DFT results

AsSe2 (C2, No. 5), 2D slab, layer count 2; HSE06+D3 (remark: doubtful); ionization potential: 5.68 eV
Ge2SnF8 (C2/m, No. 12), 2D slab, layer count 3; vdW-DF3-opt2; ionization potential: 7.30 eV
HfSn4SSe9, 2D slab; GGA-PBEsol (remark: doubtful); ionization potential: 5.78 eV
alpha-Ga2O3(11-20) surface, thickness t = 7.5 Å; GGA-PBEsol; ionization potential: 7.15 eV
W2Mo3S2Se8, aluminum-for-molybdenum substitution (Al_Mo) (site 3 of 3) in a sheet, 1 of 6 replaced; SCAN+rVV10; ionization potential: 5.22 eV
BaH4O2Br2 (C2/c), (001) surface, 7.6 Å film; HSE12s; ionization potential: 7.33 eV
GaSe (C2/m), sheet, 1 layer; PBEsol+D3(BJ); ionization potential: 5.46 eV [measured: GaSe (P-6m2): ionisation energy 5.4 eV (ultraviolet photoemission in ultrahigh vacuum)]
Cu2TeBr6 (R-3), sheet, 1 layer; rVV10; ionization potential: 5.95 eV
CdHfF6(001) surface (Fm-3m, No. 225), thickness t = 12.6 Å; rev-vdW-DF2; ionization potential: 9.80 eV
Ga2TeSe (C2/m, No. 12), 2D slab, layer number N = 1; HSE06+D3(BJ); ionization potential: 5.98 eV
HgZnSeTe(100) surface (Pmn2_1, No. 31), thickness t = 6.4 Å; GGA-PBEsol; ionization potential: 5.26 eV
ScAlO3 perovskite(100) surface (Pnma, No. 62), thickness t = 10.4 Å; WC; ionization potential: 6.47 eV